When the F<sub>2</sub>OSn<sub>2</sub>(110) surface in C2/m is calculated with the study of adsorption in HSE06 (starting from r²SCAN+rVV10's structures), the adsorption energy of H by HSE06 is 1.13 eV.
When AsIn<sub>3</sub>S<sub>3</sub> in Cm is calculated with r²SCAN+rVV10, the bulk modulus is 32 GPa.
When C<sub>3</sub>Sc<sub>4</sub> in I-43d (start: r²SCAN) is calculated with G0W0@r²SCAN, the least direct gap by G0W0 from r2SCAN is 1.04 eV and the excess of the least direct gap over the band gap by G0W0 from r2SCAN is 0.00 eV.
We ran r²SCAN on a neutral O vacancy (V<sub>O</sub>) in A-site-ordered perovskite Cu<sub>3</sub>Mn<sub>4</sub>O<sub>12</sub>Tm (O-rich conditions) and found that its defect formation energy is 3.1 eV.
We ran r²SCAN+rVV10 on AlCdSSb in Pca2<sub>1</sub> and found that its density is 4.56 g/cm³, its energy above competing phases is 46 meV/atom and its cohesive energy is 3.28 eV/atom.
In experiments on TlPO4 (Cmcm), the volume is 12.73 Å³/atom (diffraction). When CrVO4-type thallium(III) phosphate is calculated with r²SCAN, the volume is 13 Å³/atom.
We ran r²SCAN+rVV10 on ordered GeTe<sub>0.875</sub>S<sub>0.125</sub> in R3m and found that its volume is 27 Å³/atom.
We ran r²SCAN on CdIn4P4Se in R3m and found that its bulk modulus is 65 GPa.
Measurements on GeIr (Pnma) find a band gap of 0 eV (a metal, no gap). We ran PBEsol on GeIr in Pnma and found that its theoretical band gap is 0.0 eV.
As measured, BaHgS2 (Pmc21) has a density of 5.92 g/cm³ (measured density). We ran r²SCAN+rVV10 on BaHgS<sub>2</sub> in Pmc2<sub>1</sub> and found that its density is 6.01 g/cm³, its energy above competing phases is -24 meV/atom and its cohesive energy is 3.68 eV/atom.
We ran r²SCAN+U on a neutral vanadium vacancy (Vac<sub>V</sub>) in O<sub>5</sub>TaV in C2/c and found that its change of the net moment by a vacancy is 1 μB.
We ran PBEsol on CNZr<sub>4</sub> in Imma and found that its energy of formation is -1.0 eV/atom.